Computed values

crystal	space group	system	method	remark	result	experimental value
Zr2Ti3N5	R-3m	-	PET-MAD-S 1.6 (machine-learned potential)	-	volume per atom 10.6 Å³/atom	-
LiBiPb₂O₆	R3	(0001) in-plane biaxial strain of -1.5%	vdW-DF-C09	-	volume per atom 14.0 Å³/atom	-
W₂Hf₂S₅Se₃	P3m1	in the unit cell of W₂Mo₂S₅Se₃	PW91	-	density of states within about 0.4 eV of the Fermi energy 0.374 states/eV per atom	-
Zn₄S₃Se	P3m1	(0001) in-plane biaxial strain of +0.5%	GGA-PBEsol	-	volume per atom 20.1 Å³/atom	-
Ge3Sn	P3m1	-	GGA-PBEsol	-	density of states within about 0.2 eV of the Fermi energy 0.104 states/eV per atom	-
NbWS₄	P6̄m2	ε_[112̄0] = +1%, uniaxial	PBE+D3(BJ)	-	lattice parameter a 3.225 Å; unit-cell edge length c 11.98 Å; calculated density 6.189 g cm⁻³; average nearest-neighbor distance ⟨d_NN⟩ 2.432 Å; distance from niobium to the closest atom in its first coordination shell 2.447 Å; first-shell Nb bond distance (max.) 2.454 Å	-
CdSn₂ZnO₄	Imm2	-	MACE-MPA-0+D3(BJ) (machine-learned potential)	-	E_f -1.25 eV/atom	-
rock-salt stannous sulfide	Fm3̄m	-	GGA-PBEsol	-	bulk modulus 62 GPa	SnS (alpha): bulk modulus 36.6 GPa
h-boron nitride	-	ε_[112̄0] = -0.8%, uniaxial	GFN1-xTB (tight binding)	-	lowest zone-center optical phonon frequency (negative if imaginary) 18.25 cm⁻¹	-
InAl₂BP₄	P3m1	ε_[0001] = +1.5%, uniaxial	GFN1-xTB (tight binding)	-	E_strain 2.089 meV/atom; uniaxial normal stress (compression negative) 2.211 GPa	-
HfTiN₂	P4/mmm	(001) in-plane biaxial strain of -1%	GGA-PBEsol	-	volume per atom 10.3 Å³/atom	-
Mn₂CoNiSb₂	R3m	-	GGA-PBE	-	E_f -0.16 eV/atom	-
Sc₂TaNbO₈	I4̄	ε_biax = -3% in the (001) plane, all other strains zero	PBE0	-	calculated direct band gap 6.303 eV	-
SnSiO₄	Cmmm	ε_[001] = +0.5%, uniaxial	PET-OMat-S (machine-learned potential)	-	volume per atom 10.2 Å³/atom	-
In₂GaAlP₄	I4̄	(100) in-plane biaxial strain of +2%	GGA-PBEsol	-	direction-averaged hole mass m_h (harmonic mean) 0.205 m0; E_strain 5.834 meV/atom; average in-plane normal stress (+ tensile, − compressive) 2.055 GPa	-
Cs₂PtC₂	P3̄m1	ε_[0001] = +4.5%, uniaxial	SCAN	-	E_strain 40.38 meV/atom; uniaxial normal stress (compression negative) 9.534 GPa	-
HfTiNbN₃	I4mm	-	GGA-PBE	-	density of states within about 0.2 eV of the Fermi energy 0.362 states/eV per atom; Drude plasma energy ħω_p averaged over directions 7.038 eV; free-carrier plasma energy in the ab plane 8.488 eV; product of resistivity and electron mean free path, averaged over directions 7.969 10⁻¹⁶ Ω m²; resistivity–mean free path product in the basal plane 5.570 10⁻¹⁶ Ω m²	-
CdGeNAs	P3m1	in the unit cell of CdGeNSb	GGA-PBE	-	average nearest-neighbor distance ⟨d_NN⟩ 2.167 Å; mean bond length between the As site and its 4 nearest neighbours 2.696 Å	-
Cd₂ZnSSe₂	I4̄m2	-	GGA-PBE	-	calculated density 5.045 g cm⁻³; average nearest-neighbor distance ⟨d_NN⟩ 2.536 Å; lattice parameter a 4.195 Å; unit-cell edge length c 17.97 Å; mean bond length between the Zn site and its 4 nearest neighbours 2.503 Å	-
NiCu₃Al₃	Cm	ε_[010] = -2.25%, uniaxial	GGA-PBEsol	-	volume per atom 12.4 Å³/atom	-
CoPd3Sn2Bi2	Cmc21	-	GGA-PBE	-	volume per atom 20.1 Å³/atom	-
B₆P₅N	Cm	strained +3% in shear between [100] and [010]	r2SCAN+rVV10	-	direction-averaged hole mass m_h (harmonic mean) 0.302 m0	-
palladium monoselenide	P6₃/mmc	ε_[0001] = +1%, uniaxial	r²SCAN	-	lattice parameter a 3.818 Å; unit-cell edge length c 5.849 Å; calculated density 8.336 g cm⁻³; average nearest-neighbor distance ⟨d_NN⟩ 2.645 Å; distance from palladium to the closest atom in its first coordination shell 2.645 Å; first-shell Pd bond distance (max.) 2.925 Å	unstrained PdSe (P42/m): density 7.8 g/cm³
TaNb₃As₂P₂	Cm	ε_biax = +1% in the (001) plane, all other strains zero	MACE-MPA-0 (machine-learned potential)	-	E_strain 4.332 meV/atom; average in-plane normal stress (+ tensile, − compressive) 4.055 GPa	-
WMoSe3Te	P3m1	-	rev-vdW-DF2	-	E_f -0.47 eV/atom	-
Cs₄RhCuC₄	P3̄m1	-	vdW-DF	doubtful	direction-averaged hole mass m_h (harmonic mean) 0.921 m0	-
Fe3PdNi2	C2/m	-1% biaxial strain in the (001) plane	GGA-PBEsol	-	first-shell Pd bond distance (max.) 2.624 Å; strain component in the direction normal to (001) 0.961 %	-
Fe₅Co₃	C2/m	(001) in-plane biaxial strain of +2.4%	GGA-PBEsol	-	first-shell Fe bond distance (max.) 2.486 Å; strain component in the direction normal to (001) -1.757 %	-
fluorite calcium difluoride	-	ε_biax = -3% in the (001) plane, all other strains zero	GGA-PBE	doubtful: it includes the strain energy of another functional's geometry	E_strain 37.69 meV/atom	-
MgZn₂	C2/c	-	LDA	doubtful: it includes the strain energy of another functional's geometry	E_f 0.01 eV/atom	MgZn2 (P63/mmc): formation enthalpy -32.7 kJ/mol (298 K, tin solution calorimetry)
In₄GaAlN₆	P3m1	-	GGA-PBEsol	-	elastic modulus C44 53.46 GPa; Voigt-Reuss-Hill Poisson ratio ν_VRH 0.316; H_V (empirical estimate) 9.515 GPa; polycrystalline longitudinal sound velocity 6.067 km/s; polycrystalline shear wave velocity 3.148 km/s; Θ_D (elastic) 436.0 K	-
LaSO	Cmce	+1.5% strain along [100], no Poisson relaxation	r²SCAN	without LO-TO splitting	highest-frequency Γ mode without LO–TO splitting 499 cm⁻¹	unstrained LaSO (Cmce): highest zone-centre phonon 498 cm⁻¹ (powder, Raman)